Computed values

formula  symmetry  method  volume per atom [A^3/atom]  experiment
SrCaCoAlO5  P212121  r2SCAN  12  -
PbTiSnO6  Pca21  r²SCAN+rVV10  12  -
Li2CaPN3  C2/c  r2SCAN  11  -
Cs23AlTh12Se36  Cm  HSEsol  37  -
Fe3Pd  P4/nmm  r2SCAN  13  Fe3Pd (Pm-3m): volume 13.91 Å³/atom (diffraction)
CoPt3Cu  R3m  r2SCAN  14  -
wurtzite-derived Zn2PN3  -  r²SCANh  10  -
Cs2La2AsS2  R-3m  optB86b-vdW  38  -
Co2Ga2GeSb  R3m  PBEsol  16  -
ZnSnS2  Pnma  HSE06+D3  22  -
Sr2AgAsTe  P63/mmc  r²SCAN+rVV10  29  -
Nb4Si3P5  P-42m  r2SCAN  15  -
La6Zn2O6Te2Se3  Imm2  r2SCAN  22  -
Hf5TiN6  C2/m  r2SCAN  11  -
LuRhO3  R-3  r2SCAN  12  -
Pb12O17  P2/m  r2SCAN  18  -